Calculated properties

Within DFT-LDA, ZnGeO3 (zinc metagermanate) (space group Amm2) is found to have a ΔHf of -1.70 eV/atom.
Pb2ZnBa (space group I4/mmm) ([110] axis strained uniaxially by +1.5%) was studied in r²SCAN, where its unit cell dimension a equals 5.228 Å, its lattice parameter c equals 17.70 Å, its mass per unit volume equals 8.473 g/cm³, its average nearest-neighbor distance equals 3.307 Å, its shortest Ba–neighbor distance in the first coordination shell equals 3.280 Å and its distance from Ba to its farthest first-shell neighbor equals 3.801 Å.
Within r²SCAN+D4, UNa4O5 (space group I4/m) is found to have a mh* (harmonic average over directions) of 2.990 m0.
Within HISS, Al2Fe9Si (space group P-3m1) (remark: doubtful: the run may have ended in a false, metastable or unconverged electronic or spin state) is found to have a density of states N(E) averaged over approximately EF ± 0.4 eV of 0.362 states/eV per atom, a spin polarisation of the electronic states near the Fermi level of -33.70 % and a max. atomic spin moment ms of 2.956 μB.
Within GGA-PBEsol, ordered Hg0.75Mg0.25S (space group Amm2) (sheared by +3.6% between the [001] and [010] axes) is found to have a strain energy per atom of 2.368 meV atom⁻¹ and a shearing stress (τ) of 0.855 GPa.
Within r²SCAN, CuAlBaS3 (space group Cmcm) is found to have a strong optical absorption onset E_onset at 10 μm⁻¹ of 2.680 eV, a reflectivity at 589 nm of 23.74 %, a 589 nm refractive index of 2.897, an extinction coefficient k at 589 nm of 0.102, a 193 nm refractive index of 2.586 and an extinction coefficient k at 193 nm of 1.703.
In experiments on SrI2 (Pbca), the formation enthalpy is -561.49 kJ/mol (single crystal, 298.15 K, solution calorimetry). SrI2 (strontium iodide) (space group P63/mmc) was studied in r²SCAN, where its ΔHf equals -1.88 eV/atom.
Pt2TiSe3Te3 (space group P3m1) was studied in r²SCAN+D3(BJ), where its ΔHf equals -0.55 eV/atom.
Within GGA-PBEsol, PtNi3CoGe (space group P3m1) (lattice fixed to that of CoNi3SiGe) is found to have a density of states N(E) averaged over approximately EF ± 0.2 eV of 1.222 states/eV per atom, a spin polarisation of the electronic states near the Fermi level of -46.72 % and a max. atomic spin moment ms of 0.590 μB.
Within DD-r²SCANH, C6H12As2O8 (space group P-1) is found to have a computed lowest direct band-gap energy E_dir of 5.380 eV.
Experiment gives YbZn (Pm-3m) a volume of 23.90 Å³/atom (diffraction). Within PET-OMat-S (machine-learned potential), B2 YbZn (space group Pm-3m) is found to have a volume of 21.6 Å³/atom.
Within r²SCAN, YTi3N4 (space group P63/mmc) is found to have a second-order elastic constant C33 of 497.0 GPa, a second-order elastic constant C44 of 179.9 GPa, a polycrystalline Poisson's ratio ν (Hill average) of 0.222, an isotropic aggregate VP of 9.230 km/s, a polycrystalline transverse sound velocity of 5.519 km/s and a Debye temperature from elastic constants of 830.1 K.
Zn4Lu (space group I4/mmm) was studied in GGA-PBEsol, where its bulk modulus equals 85 GPa.
TiRh7 (space group Fm-3m) (-1% biaxial strain in the (110) plane) was studied in HSE, where its computed bandgap equals 0.00 eV.
Within rVV10, C4H20B4Cl2N2O6 (space group P-1) (at 1 GPa) is found to have a volume of 8.8 Å³/atom.
Within rVV10, CSe2 (carbon diselenide) (space group Pa-3) (at 3 GPa) is found to have a volume of 24.3 Å³/atom.
Within DFT-LDA, wurtzite copper(I) hydride (-1.2% (0001) biaxial strain) is found to have an effective mass of electrons of 0.46 m0.
Within r²SCAN, Pt2PdCo2 (space group C2/m) (lattice fixed to that of Co2PdNi2) is found to have a density of states N(E) averaged over approximately EF ± 0.2 eV of 0.720 states/eV per atom, a spin polarisation of the electronic states near the Fermi level of -57.27 % and a max. atomic spin moment ms of 1.924 μB.
Within PET-OMat-S (machine-learned potential), Al4AuCaGe2 (space group R-3m) is found to have a second-order elastic constant C44 of 30.69 GPa, a polycrystalline Poisson's ratio ν (Hill average) of 0.312, an isotropic aggregate VP of 4.711 km/s, a polycrystalline transverse sound velocity of 2.462 km/s and a Debye temperature from elastic constants of 298.8 K.
Y2TaN3O (space group Immm) (on the lattice of La2TaN3O) was studied in GGA-PBEsol (remark: doubtful), where its effective mass of electrons equals 0.23 m0.
CuLuSrS2Se (space group Cmcm) was studied in GGA-PBEsol, where its effective mass of electrons equals 0.66 m0.
C18H18Br2N2O2 (space group P-1) was studied in r²SCAN+D3(BJ)-ATM, where its computed bandgap equals 3.69 eV.
vacancy-ordered double perovskite Cs2SnBr6 (space group Fm-3m) was studied in DD-PBE0, where its computed bandgap equals 3.69 eV.
Within GGA-PBEsol, ZnMnBa2O2SeS (space group P3m1) is found to have a volume of 21.9 Å³/atom.